Calculated properties

When CrRu5 (space group No. 65) is calculated with AM05 (remark: doubtful: it includes the strain energy of another functional's geometry), the energy of formation is 0.13 eV/atom.

We ran rSCAN on IrNbPb (space group No. 216) and found that its volume is 20.7 Å³/atom.

In the lab, unstrained PbTe (rocksalt, Fm-3m) shows a smallest direct gap of 0.32 eV (300 K, direct). When lead telluride (PbTe) (space group No. 194) ((11-20) biaxial strain, ε = +1.2%) is calculated with TM, the computed smallest direct gap is 0.302 eV.

When Cl2I4K2Zr (space group No. 12) is calculated with r2SCAN+D3(BJ)-ATM, the volume is 36.6 Å³/atom.

We ran GGA-PBEsol on Mg2S3Sr (space group No. 164) and found that its shear modulus (Hill average) is 41.10 GPa, its Young's modulus (Hill average) is 102.5 GPa, its elastic constant C11 is 116.4 GPa, its elastic constant C12 is 42.30 GPa and its elastic constant C13 is 41.23 GPa.

We ran GGA-PBEsol on N4Si2SrZn (space group No. 82) and found that its computed smallest direct gap is 2.062 eV.

We ran r²SCAN on Br2HK (space group No. 166) (-2.4% uniaxial deformation along [1-100]) and found that its energy relative to the unstrained cell is 0.140 meV/atom and its uniaxial stress, positive in tension is -0.067 GPa.

We ran GGA-PBEsol on IrRuSc2 (space group No. 123) (fixed Sc2RuNi cell) and found that its mean Fermi velocity is 6.914 10⁵ m/s.

We ran DD-r2SCANH on Ca6Se8Zr (space group No. 225) ((001) biaxial strain, ε = -0.75%) and found that its computed band gap is 3.13 eV.

In the lab, unstrained AuSn4 (Aea2) shows a volume of 24.84 Å³/atom (diffraction). We ran GGA-PBEsol on eta-AuSn4 (space group No. 68) ((010) biaxial strain, ε = +1.6%) and found that its volume is 25.2 Å³/atom.

We ran GGA-PBEsol on LaMg2Ag4 (space group I4/mmm) and found that its elastic constant C44 is 21.28 GPa, its Poisson's ratio (Hill average) is 0.333, its longitudinal speed of sound in a polycrystal is 3.907 km/s, its transverse speed of sound in a polycrystal is 1.953 km/s and its elastic Debye temperature is 239.7 K.

We ran r²SCAN on Hf2NS (space group P63/mmc) and found that its computed band gap is 0.00 eV.